Simulation summary

According to RPBE, a (11-22)-oriented Zr5Sb3S surface (space group #193) has an adsorption energy of H by RPBE of -0.81 eV.
At the derived from HSE06, and from the study of doping limits (r2SCAN+rVV10, against HSE06's band edges) level, Cu2HgSnSe3S (space group #8) shows a span between the two doping limits of 0.47 eV.
At the r2SCAN meta-GGA level, Cu4ZrS4 (space group #121) shows an energy of formation of -0.71 eV per atom.
At the r2SCAN+U+rVV10 level, perovskite InCrO3 shows a shear modulus of 101 GPa and a Young's modulus of 262 GPa.
At the r2SCAN+rVV10 level, a (210)-oriented zinc-blende Sn0.5Ge0.5 surface shows a surface energy of 0.98 J/m².
According to r2SCAN meta-GGA, a neutral vacancy on the S sublattice (V_{S}) in BaGa2SiS6 (space group #1) has a change of the net moment by a vacancy of 0.00 μB.
According to HSE06+D3, ordered Sn0.2Ge0.8Te0.8Se0.2 (space group #160) has a volume of 26.2 Å³ per atom.
At the r2SCAN meta-GGA level, CrAu4 (space group #87) shows a largest atomic moment of 3.78 μB, a magnetisation of 0.00 T, a size of the spin polarisation at Fermi level of 0.00 % and a lead of parallel spins over the best other order of -98 meV per magnetic atom. In experiments on it, the ordered moment is 3.2 μB (Au4X structure, for Cr, literature magnetic measurement).
According to r2SCAN+rVV10, a (110)-oriented LiCe3S6 surface (space group #36) has a surface energy of 0.72 J/m².
At the r2SCAN+rVV10 level, a (130)-oriented ScCuIn2 surface (space group #63) shows a work function of 4.13 eV.
At the r2SCAN meta-GGA level, the (0001) surface of Nb2AlC MAX phase (space group P63/mmc) (slab: large) shows an adsorption energy of H by r2SCAN of -1.31 eV.
At the r2SCAN meta-GGA level, the (001) surface of Ta6Mo5Fe (space group Immm) (remark: on the TaMo side of (001), with the saddle 0.51 eV below the gas) shows a barrier to splitting gaseous H2 in r2SCAN of 0 eV.
According to RPBE, a (112)-oriented LaCu2Sn2 surface (space group #129) has an adsorption energy of whole N2 in RPBE of -0.14 eV.
According to r2SCAN meta-GGA, LaNiCuSi2 (space group #119) has a net moment of 0.00 μB per atom.
At the HSE06 hybrid DFT level, Ra2ErO3Cl (space group #129) (remark: 4f levels left out) shows a calculated least direct gap of 4.93 eV.
According to derived from HSE06, and from the study of doping limits (r2SCAN, against HSE06's band edges), beta-NaFeO2-type ZnGeN2 has a span between the two doping limits of 2.03 eV.
According to r2SCAN meta-GGA, Sc3Co2Ge3 (space group #63) has a largest atomic moment of 1.07 μB, a magnetisation of 0.00 T, a size of the spin polarisation at Fermi level of 0.00 % and a lead of parallel spins over the best other order of -7 meV per magnetic atom.
According to DD-r2SCANH with spin-orbit coupling, Ag2ZnSnS4 (space group I-4) has an excess of the least direct gap over the band gap by DD-r2SCANH of 0.00 eV.
According to HSE06 hybrid DFT, Y6UO12 (space group R-3) has a calculated band gap of 3.74 eV.
According to DFT (PBEsol), Pd6SnSb (space group P4/mmm) has a volume of 15.8 Å³ per atom.
According to r2SCAN meta-GGA, GaB15Se16 (space group #8) has an electronic permittivity by r2SCAN of 6.81.
According to r2SCANh, Mg18Hg17ZnS36 (space group #5) has a net moment of 0.00 μB per atom.
At the r2SCAN+rVV10 level, Sc4GaTe (space group Pnma) shows a density of 4.74 g/cm³, an energy above competing phases of 15 meV/atom, a cohesive energy of 4.48 eV/atom and a states at Fermi level of 0.61 per eV per atom.
At the r2SCAN meta-GGA level, a neutral vacancy on the Ga sublattice (V_{Ga}) in pyroxene-type BiGaO3 shows a change of the net moment by a vacancy of 1 μB.
According to r2SCAN meta-GGA, Ta11O2 (space group #1) has a density of 16.05 g/cm³, an energy above competing phases of 67 meV/atom, a cohesive energy of 7.78 eV/atom and a states at Fermi level of 0.60 per eV per atom.
At the r2SCAN+rVV10 level, SrAuGa (space group #62) shows a calculated band gap of 0.00 eV.
At the r2SCAN meta-GGA level, SrCaYBiO6 (space group P-1) shows a density of 6.04 g/cm³, an energy above competing phases of 3 meV/atom and a cohesive energy of 5.40 eV/atom.
At the r2SCAN meta-GGA level, the N interstitial (N_{i}) in Hf2Se (space group #194) shows a binding energy of one added N atom of 3.68 eV, a volume that one added N atom takes up of 0.1 Å³ and a change of the cell's net moment with one N atom added of 0.00 μB.
At the r2SCAN meta-GGA level, Ca26CuF54 (space group #71) shows a volume of 13.3 Å³ per atom.
According to r2SCAN+U, SrV2O6 (space group #62) has an energy of formation of -2.69 eV per atom.
At the r2SCAN+rVV10 level, AgZn2Al (space group #166) shows a volume of 15.3 Å³ per atom.
According to r2SCAN meta-GGA, Mn4SiP (space group #62) has a density of 6.17 g/cm³, an energy above competing phases of 11 meV/atom, a cohesive energy of 3.93 eV/atom and a states at Fermi level of 0.40 per eV per atom.